DFT-PBEsol run on TbCoC in P4₂/mmc, no. 131 finished: lattice constant a = 3.569 Å, lattice constant c = 6.768 Å; vs measured: a = 3.652, c = 6.931 Å (X-ray diffraction)
DFT-r2SCAN run on PdNiGe in P4/nmm, Bi substituting for Pd, 1 in 8 finished: lattice constant a = 3.727 Å, lattice constant c = 6.166 Å, mean distance from the doped site to its 13 nearest neighbours = 2.988 Å, change in volume per atom = 5.764 %
DFT-r2SCAN run on tetragonal spinel GeCu₂O₄, Mo-on-Cu substitution (Mo_Cu), 1/8 substitution finished: lattice constant a = 5.692 Å, lattice constant c = 9.259 Å, mean distance from the doped site to its 4 nearest neighbours = 2.065 Å, change in volume per atom = -1.184 %
DFT-r2SCAN run on La₂Cu₂O₅ in Pbam, no. 55, Se-on-Cu substitution (Se_Cu), 1/8 substitution finished: lattice constant a = 5.500 Å, lattice constant b = 10.57 Å, lattice constant c = 3.886 Å, change in volume per atom = 1.560 %
r2SCAN+D3(BJ) run on rhombohedral Bi₂Se₃, S-on-Se substitution (S_Se) (6-fold site), 1/21 substitution finished: lattice constant a = 4.136 Å, lattice constant c = 29.23 Å, mean distance from the doped site to its 6 nearest neighbours = 3.020 Å, change in volume per atom = -0.558 %
DFT-HSE06 run on alpha-NiMoO₄ in C2/m, no. 12, Cd-on-Ni substitution (Cd_Ni) (site 1 of 2), 1/4 substitution finished: lattice constant a = 9.703 Å, lattice constant b = 9.062 Å, lattice constant c = 7.712 Å, mean distance from the doped site to its 6 nearest neighbours = 2.221 Å, change in volume per atom = 5.790 %
DFT-r2SCAN run on Fr₂PdF₄ in P4/mmm, no. 123, Cu-on-Pd substitution (Cu_Pd), 1/4 substitution finished: lattice constant a = 6.674 Å, lattice constant c = 4.105 Å, mean distance from the doped site to its 4 nearest neighbours = 1.876 Å, change in volume per atom = -0.241 %
DFT-HSE06 run on NiAs-type MgTe in P63/mmc, V substituting for Mg, 1 in 36 finished: lattice constant a = 4.197 Å, lattice constant c = 6.823 Å, mean distance from the doped site to its 6 nearest neighbours = 2.918 Å, change in volume per atom = -0.299 %
DFT-r2SCAN run on GaAlNP in Cm finished: lattice constant a = 13.12 Å, lattice constant b = 3.494 Å, lattice constant c = 8.229 Å
DFT-PBEsol run on IrCo₃ in P6̄m2, no. 187 finished: lattice constant a = 2.578 Å, lattice constant c = 16.14 Å, density = 13.19 g/cm³, mean distance to the nearest neighbour = 2.482 Å, shortest distance between two atoms = 2.428 Å
DFT-r2SCAN run on ordered Cd₀.₅Zn₀.₅GeAs₂ in I4̄, no. 82, Si-on-Ge substitution (Si_Ge) (site 2 of 2), 1/8 substitution finished: lattice constant a = 5.818 Å, lattice constant c = 11.23 Å, mean distance from the doped site to its 4 nearest neighbours = 2.383 Å, change in volume per atom = -0.621 %
DFT-r2SCAN run on ZrFeNiSi₂ in I4̄m2, no. 119 finished: lattice constant a = 3.732 Å, lattice constant c = 9.676 Å
DFT-r2SCAN run on Hf₄SiN₃ in P6₃/mmc, no. 194 finished: lattice constant a = 3.205 Å, lattice constant c = 23.70 Å
DFT-r2SCAN run on Rh₇Pt in Fm3̄m, no. 225, Co-on-Pt substitution (Co_Pt), 1/4 substitution finished: lattice constant a = 7.615 Å, mean distance from the doped site to its 12 nearest neighbours = 2.660 Å, change in volume per atom = -0.813 %
DFT-HSE06 run on BaSn₃O₄ in P6̄2c, no. 190, Sr-on-Ba substitution (Sr_Ba), Sr doping level: 16.7% finished: lattice constant a = 7.677 Å, lattice constant c = 6.061 Å, mean distance from the doped site to its 8 nearest neighbours = 2.813 Å, change in volume per atom = -1.042 %
DFT-HSE06 run on FrRuF₆ in R3̄m, no. 166 finished: lattice constant a = 8.232 Å, lattice constant c = 8.349 Å, density = 4.454 g/cm³, mean distance to the nearest neighbour = 2.031 Å, shortest distance between two atoms = 1.855 Å
DFT-PBEsol run on Co₃Ga₄ in R3̄m, no. 166, Ru-on-Co substitution (Ru_Co) (11-fold site), 1/12 substitution finished: lattice constant a = 4.021 Å, lattice constant c = 19.31 Å, mean distance from the doped site to its 11 nearest neighbours = 2.590 Å, change in volume per atom = 1.602 %
DFT-PBEsol run on A15 V₃Al, Ag-on-Al substitution (Ag_Al), Ag doping level: 12.5% finished: lattice constant a = 4.757 Å, mean distance from the doped site to its 12 nearest neighbours = 2.709 Å, change in volume per atom = 0.356 %
DFT-r2SCAN run on Nb4MoGe3 in C2/c finished: lattice constant a = 11.33 Å, lattice constant b = 10.12 Å, lattice constant c = 5.097 Å
DFT-r2SCAN run on Mg₃Cd₃S₂Se₄ in P3m1, no. 156 finished: lattice constant a = 4.220 Å, lattice constant c = 20.52 Å
DFT-r2SCAN run on C in Fd3̄m, no. 227, substitutional Be atom (Be_C), 1/54 substitution finished: lattice constant a = 3.579 Å, mean distance from the doped site to its 4 nearest neighbours = 1.674 Å, change in volume per atom = 1.341 %
DFT-r2SCAN run on PdSe₂ in Pa3̄, no. 205, As-on-Pd substitution (As_Pd), 1/8 substitution finished: lattice constant a = 6.287 Å, mean distance from the doped site to its 6 nearest neighbours = 2.760 Å, change in volume per atom = 2.428 %
DFT-PBEsol run on BiFeO₃ in R3̄, no. 148, Sn-on-Bi substitution (Sn_Bi), 1/8 substitution finished: lattice constant a = 5.187 Å, lattice constant c = 18.13 Å, mean distance from the doped site to its 3 nearest neighbours = 2.083 Å, change in volume per atom = -1.085 %
DFT-r2SCAN run on cubic K₃Bi in Fm3̄m, no. 225 finished: lattice constant a = 8.604 Å; vs measured: a = 8.805 Å (HT, BiF3 type, phase stable above 673 K)
DFT-r2SCAN run on Ti₂RuNi₂Al₅ in P4/mmm, no. 123, Si-on-Al substitution (Si_Al) (13-fold site), 1/20 substitution finished: lattice constant a = 2.902 Å, lattice constant c = 16.40 Å, mean distance from the doped site to its 13 nearest neighbours = 2.698 Å, change in volume per atom = -0.494 %
DFT-r2SCAN run on Pd₅Au₄Ag₂ in P1̄, no. 2, Pt-on-Ag substitution (Pt_Ag), 1/6 substitution finished: lattice constant a = 4.910 Å, lattice constant b = 4.936 Å, lattice constant c = 7.486 Å, mean distance from the doped site to its 12 nearest neighbours = 2.827 Å, change in volume per atom = -0.352 %
DFT-r2SCAN run on AuCuSn in P4/nmm finished: lattice constant a = 4.103 Å, lattice constant c = 6.477 Å, density = 11.55 g/cm³, mean distance to the nearest neighbour = 2.719 Å, mean distance from Au to its 9 nearest neighbours = 2.796 Å
DFT-r2SCAN run on ordered CdS₀.₇₅Te₀.₂₅ in Cm, no. 8 finished: lattice constant a = 15.78 Å, lattice constant b = 4.288 Å, lattice constant c = 7.388 Å
DFT-r2SCAN run on Ba₄Ag₂N in P2₁/m, no. 11 finished: lattice constant a = 7.878 Å, lattice constant b = 7.909 Å, lattice constant c = 9.438 Å, density = 4.612 g/cm³, mean distance to the nearest neighbour = 2.754 Å, β of the conventional cell = 107.4 °
DFT-r2SCAN run on Sc3GaAl2N6 in P3m1 finished: lattice constant a = 3.309 Å, lattice constant c = 15.84 Å
DFT-r2SCAN run on 2H-AgAlO₂, vanadium-on-Ag substitution, 1/8 substitution finished: lattice constant a = 2.880 Å, lattice constant c = 12.25 Å, mean distance from the doped site to its 2 nearest neighbours = 2.016 Å, change in volume per atom = -0.098 %
DFT-r2SCAN run on Sr2AlGeP in P21/m, Sb substituting for Ge, 1 in 8 finished: lattice constant a = 7.543 Å, lattice constant b = 4.277 Å, lattice constant c = 9.431 Å, mean distance from the doped site to its 2 nearest neighbours = 2.727 Å, change in volume per atom = 0.832 %